Computed values

At the PBEsol level, Ge2 Si1 Sn1 (P3m1, #156) shows a unit-cell parameter a of 4.127 Å and a lattice parameter c of 20.26 Å.
According to PBE, Ge1 Mo1 Si1 (I4mm, #107) has a unit-cell parameter a of 3.278 Å and a lattice parameter c of 8.085 Å.
At the PBE level, Au2 Na1 (I41/amd, #141) (biaxially strained by -0.5% in the (001) plane) shows a unit-cell parameter a of 5.587 Å and a lattice parameter c of 7.989 Å.
At the PBE+D3(BJ) level, Se7 Te1 W4 (Pm, #6) shows a unit-cell parameter a of 5.723 Å, a lattice parameter b of 3.308 Å and a lattice parameter c of 12.96 Å.
At the r2SCAN level, Al substituting for Pb in CdPbSTe (R3m) (1 in 7) shows a unit-cell parameter a of 4.286 Å, a lattice parameter c of 20.38 Å, a mean dopant-site bond length (CN = 6) of 2.788 Å and a per-atom volume change ΔV/V_0 of -0.554 %.
According to PBE, Na6 Si1 Te1 (P-6m2, #187) has a unit-cell parameter a of 5.302 Å, a lattice parameter c of 9.557 Å, a density of 2.096 g/cm^3, an average nearest-neighbor distance of 2.948 Å and a shortest interatomic distance of 2.875 Å.
According to PBEsol, a Hg dopant on an In site in Cu3 In1 O2 (R-3m, #166) (1 out of 4) has a unit-cell parameter a of 5.698 Å, a lattice parameter c of 9.946 Å, a mean dopant-site bond length (CN = 2) of 2.805 Å and a per-atom volume change ΔV/V_0 of 0.556 %.
According to r2SCAN, Sc substituting for Ta in TaW2Si6 (C2/m) (1 in 5) has a unit-cell parameter a of 8.557 Å, a lattice parameter b of 3.231 Å, a lattice parameter c of 9.733 Å, a mean dopant-site bond length (CN = 10) of 2.697 Å and a per-atom volume change ΔV/V_0 of 0.701 %.
According to PBE, C substituting for N in La2NP (R-3m) (under +1% of biaxial strain in the (0001) plane ({111} on the underlying cubic axes), 1 in 7) has a unit-cell parameter a of 4.025 Å, a lattice parameter c of 19.88 Å, a mean dopant-site bond length (CN = 6) of 2.785 Å and a per-atom volume change ΔV/V_0 of 0.510 %.
Experiment gives TiPd (Pmma) a = 4.56 Å (powder, X-ray diffraction, on the paper's own axes). According to PBE, α-TiPd has a unit-cell parameter a of 4.590 Å, a lattice parameter b of 2.803 Å, a lattice parameter c of 4.897 Å, a density of 8.133 g/cm^3, an average nearest-neighbor distance of 2.741 Å and a shortest interatomic distance of 2.741 Å.
At the PBE+D3(BJ) level, In1 Sb1 Se1 Te2 (Cm, #8) shows a unit-cell parameter a of 7.284 Å, a lattice parameter b of 4.205 Å and a lattice parameter c of 19.22 Å.
At the PBE level, La1 O8 Ta2 Y1 (P2, #3) shows a unit-cell parameter a of 5.243 Å, a lattice parameter b of 5.668 Å and a lattice parameter c of 5.427 Å.
According to LDA, a Sb dopant on a Nb site in C2 Nb1 Ta1 (P-6m2, #187) (1 out of 9) has a unit-cell parameter a of 3.022 Å, a lattice parameter c of 5.701 Å, a mean dopant-site bond length (CN = 6) of 2.424 Å and a per-atom volume change ΔV/V_0 of 1.276 %.
According to LDA, a Si dopant on a Sb site in In2 P1 Sb1 (P3m1, #156) (+0.5% (0001) epitaxial strain, dopant fraction 1/9) has a unit-cell parameter a of 4.351 Å, a lattice parameter c of 7.111 Å, a mean dopant-site bond length (CN = 4) of 2.547 Å and a per-atom volume change ΔV/V_0 of -0.389 %.
At the PBEsol level, a N dopant on an O site (next to 3 Ir) in Ir3 O8 W1 (R-3, #148) (doped with 12.5% nitrogen) shows a unit-cell parameter a of 6.920 Å, a lattice parameter c of 8.515 Å, a mean dopant-site bond length (CN = 3) of 1.934 Å and a per-atom volume change ΔV/V_0 of -0.068 %.
At the PBEsol level, Ca2 Se1 Te1 (P4/mmm, #123) shows a unit-cell parameter a of 4.322 Å and a lattice parameter c of 24.32 Å.
At the PBEsol level, Hf2 N5 Nb1 Ti2 (Imm2, #44) shows a unit-cell parameter a of 3.087 Å, a lattice parameter b of 4.380 Å and a lattice parameter c of 15.47 Å.
At the PBEsol level, a Cl dopant on an O site in rutile-type IrO2 (1 out of 16) shows a unit-cell parameter a of 4.548 Å, a lattice parameter c of 3.190 Å, a mean dopant-site bond length (CN = 3) of 2.193 Å and a per-atom volume change ΔV/V_0 of 3.578 %.
According to PBE, K2PtCl6-type Rb2HfCl6 has a unit-cell parameter a of 10.45 Å, a density of 3.271 g/cm^3, an average nearest-neighbor distance of 2.742 Å and an average distance from Rb to its 12 nearest neighbors of 3.698 Å.
At the PBE level, CuPt-ordered InGaP2 (R3m, #160) shows a unit-cell parameter a of 4.053 Å, a lattice parameter c of 19.93 Å, a density of 4.331 g/cm^3, an average nearest-neighbor distance of 2.434 Å and an average distance from P to its 4 nearest neighbors of 2.487 Å.
At the PBE level, As1 In4 P3 (P-43m, #215) shows a unit-cell parameter a of 6.014 Å, a density of 4.787 g/cm^3, an average nearest-neighbor distance of 2.597 Å and an average distance from P to its 4 nearest neighbors of 2.590 Å.
According to PBE, Hf1 O4 Zr1 (I-4m2, #119) has a unit-cell parameter a of 4.018 Å, a lattice parameter c of 10.68 Å, a density of 6.428 g/cm^3, an average nearest-neighbor distance of 2.075 Å and an average distance from Zr to its 6 nearest neighbors of 2.110 Å.
At the PBEsol level, a P dopant on an O site in rutile SnO2 (P42/mnm, #136) (+2% (001) epitaxial strain, dopant fraction 1/16) shows a unit-cell parameter a of 4.857 Å, a lattice parameter c of 3.273 Å, a mean dopant-site bond length (CN = 3) of 2.392 Å and a per-atom volume change ΔV/V_0 of 2.946 %.
According to PBE+D3(BJ), Mo1 Te4 W1 (Cm, #8) has a unit-cell parameter a of 13.83 Å, a lattice parameter b of 3.499 Å, a lattice parameter c of 6.061 Å, a density of 9.043 g/cm^3, an average nearest-neighbor distance of 2.712 Å and a cell angle beta (conventional cell) of 98.41 degrees.